DFT results

CaLaCo4 intermetallic (space group F-43m, cubic) by PBEsol+DMFT => max. long-lived d moment (PM state) 0.521 μ_B, instantaneous d-shell moment (maximum over sites) 1.496 μ_B
Sc2GaAl2N5 (scandium gallium aluminum nitride) (space group R-3m, rhombohedral), neutral missing scandium atom (VSc), 40-atom supercell, referenced to the pure elements by r2SCAN+D3(BJ) => E_form 9.52 eV
Hf6N5 (space group C2/m), (110) surface, 13.7 Å film by SOGGA => vacuum work function 3.55 eV
ZrW4Mo5 intermetallic (space group P4/mmm, tetragonal), (110) surface plane, 8.9 Å thick film by DFT-PBEsol => density of states N(E) averaged over approximately EF ± 0.2 eV 0.777 states/eV per atom
ScAuIn intermetallic (space group P-6m2, hexagonal), (11-20) surface plane, 11.6 Å thick film by DFT (LDA) => density of states N(E) averaged over approximately EF ± 0.2 eV 0.942 states/eV per atom
MgY8S4 (space group C2/m), neutral Mg-on-Y antisite (site 1 of 2), 26-atom cell, from the pure elements by SG4 (remark: doubtful: it includes the strain energy of another functional's geometry) => E_form 1.49 eV
Fe2Co3 intermetallic (space group R-3m, rhombohedral), (0001) surface plane, 10.1 Å thick film by DFT-PBEsol (remark: not the ground state) => density of states N(E) averaged over approximately EF ± 0.2 eV 1.376 states/eV per atom, near-EF spin polarization -57.89 %, max. atomic spin moment ms 2.313 μ_B
RhPt2Pd8 (space group C2/m), (001) surface, 11.8 Å film by BLYP => density of states N(E) averaged over approximately EF ± 0.2 eV 2.020 states/eV per atom
BaSrPd2P2 (barium strontium palladium phosphide) (space group P-3m1, trigonal), (11-20) surface plane, 6.2 Å thick film by r2SCAN+SOC => vacuum work function 3.02 eV
Te (space group P212121) by hybrid DFT (HSE06) => calculated largest Eg near the Fermi energy 1.337 eV, calculated occupied-unoccupied gap 1.337 eV [measured: Te (phase not stated): band gap 0.34 eV (4.2 K)]
ZrTiN (space group C2/m), (010) surface, 7.9 Å film by DFT (r2SCAN) => ⟨dNN⟩ 2.046 angstrom, vertical distance between the film's topmost and bottommost nuclei 6.261 angstrom, minimum nearest-neighbour distance 1.933 angstrom
Zn3Ga2Ge3N8 (space group Cmm2, orthorhombic), bismuth replacing germanium (BiGe) (site 2 of 2), 1/6 substitution by DFT (LDA) (remark: doubtful: it includes the strain energy of another functional's geometry) => substitution energy E_sub 3.82 eV
GdAlO3 (gadolinium aluminum oxide) (space group Imma, orthorhombic), neutral missing aluminum atom (VAl), simulation box of 40 atoms by DFT (r2SCAN) (remark: doubtful: the cells may be in different spin or electronic states, so their differences needn't come from the stated change) => calculated largest Eg near the Fermi energy 4.055 eV [measured: undoped GdAlO3 (Pnma): optical gap 7.08 eV (host exciton energy)]
In2TeS4 (space group I4/m, tetragonal), (100) surface plane, 3.6 Å thick film by HISS+SOC => calculated minimum direct energy gap 0.663 eV
FePt2 intermetallic, thin film exposing the (10-10) face, film thickness ~13 Å by DFT-PBEsol => unit-cell edge length a 2.720 angstrom, cell parameter along the b axis 7.332 angstrom, ⟨dNN⟩ 2.586 angstrom, distance between the outermost atomic planes 10.87 angstrom
KAlS2 (potassium aluminum sulfide) (space group C2, monoclinic), zinc replacing aluminum (ZnAl) (site 2 of 2), 1/8 substitution by DFT (r2SCAN) => net spin magnetic moment per cell 1 μ_B, max. atomic spin moment ms 0.247 μ_B
BaSrSH2 (space group C2/m, monoclinic) by WC => polycrystalline longitudinal sound velocity 4.463 km s⁻¹, polycrystalline transverse sound velocity 2.567 km s⁻¹, ΘD (elastic) 300.4 K
AuSiAs (space group P1, triclinic), bismuth replacing silicon (BiSi) (site 2 of 2), 1/12 substitution by DFT (r2SCAN) => unit-cell edge length a 4.847 angstrom, cell parameter along the b axis 4.890 angstrom, c 6.286 angstrom, average nearest-neighbor distance at the 4-coordinate dopant site 2.683 angstrom, relative change in mean atomic volume 2.660 %
ZrTiAu6 intermetallic (space group C2/m, monoclinic), hafnium replacing zirconium (HfZr), 1/4 substitution by DFT (LDA) (remark: doubtful: it includes the strain energy of another functional's geometry) => substitution energy E_sub 0.02 eV
Nb5Se4 (space group I4/m), Ag substituting for Nb (7-fold site), 1 in 15 by SG4 => substitution energy E_sub 1.71 eV
SnGe13 (tin germanide) (space group Cm, monoclinic), neutral missing germanium atom (VGe) (site 3 of 13), Ge-rich case, periodic cell with 42 atoms by DFT-PBEsol (remark: doubtful) => E_form 2.06 eV
Ba2HgSb2 (barium mercury antimonide) (space group Cmc2_1, orthorhombic) by PET-OMat-S (machine-learned potential) => K0 28 GPa
BaMg3Ga2 intermetallic (space group C2/m, monoclinic), (100) surface plane, 7.7 Å thick film by hybrid DFT (HSE06) => vacuum work function 3.14 eV
NbW2Mo intermetallic (space group Fm-3m, cubic), tantalum replacing niobium (TaNb), 12.5% Ta doping by DFT (r2SCAN) => density of states N(E) averaged over approximately EF ± 0.4 eV 0.447 states/eV per atom
Cs2AgNbS4 (cesium silver niobium sulfide) (space group Fddd, orthorhombic), (010) surface plane, 14.1 Å thick film by DFT-PBEsol => ionization potential 4.68 eV
beta-Nb2C (space group P-31m), (10-10) surface, 6.2 Å film by r2SCAN+SOC => vacuum work function 3.52 eV
Mg2Sc2Zr intermetallic, thin film exposing the (001) face, slab thickness of about 11 Å, indexed in the ordered cell, Mg atoms nearest the surface replaced with Hg by DFT (r2SCAN) => density of states N(E) averaged over approximately EF ± 0.2 eV 1.141 states/eV per atom
Li7Mn5O12 (lithium manganese oxide) (space group P2/m, monoclinic), chromium replacing manganese (CrMn) (site 1 of 3), 1/10 substitution by DFT (r2SCAN) => density of states N(E) averaged over approximately EF ± 0.4 eV 0.038 states/eV per atom, near-EF spin polarization 59.60 %, net spin magnetic moment per cell 35 μ_B, max. atomic spin moment ms 3.435 μ_B
TiPtPdAu intermetallic (space group I-4m2, tetragonal), (100) surface plane, 7.9 Å thick film by hybrid DFT (HSE06) (remark: doubtful: it includes the strain energy of another functional's geometry) => surface energy γ 2.02 J/m^2
MgScCrS4 (magnesium scandium chromium sulfide) (space group Imma, orthorhombic), zirconium replacing scandium (ZrSc), 1/4 substitution by r2SCAN+rVV10 => substitution energy E_sub 1.21 eV
LaCu2InO4 (lanthanum copper indium oxide) (space group P-3m1, trigonal), (11-20) surface plane, 9.0 Å thick film by DFT-PBEsol => ionization potential 4.03 eV
HfZrC (hafnium zirconium carbide) (space group P3m1, trigonal), (11-20) surface plane, 8.2 Å thick film by DFT (LDA) => density of states N(E) averaged over approximately EF ± 0.2 eV 0.950 states/eV per atom